Simulation summary

We ran r2SCAN on monoclinic Na4MgGe2Se6 (C2) and found that its atomic volume is 24 Å^3/atom.
We ran r2SCAN on Y5Pt2O12 (C2/m) and found that its atomic volume is 13 Å^3/atom.
When monoclinic VO2 (C2) is calculated with HSE06, the atomic volume is 11 Å^3/atom. Experimentally, VO2 (P21/c) has a volume of 9.84 Å³/atom (diffraction).
We ran r2SCAN on Hf3ZrN4 (P63/mmc) and found that its atomic volume is 12 Å^3/atom.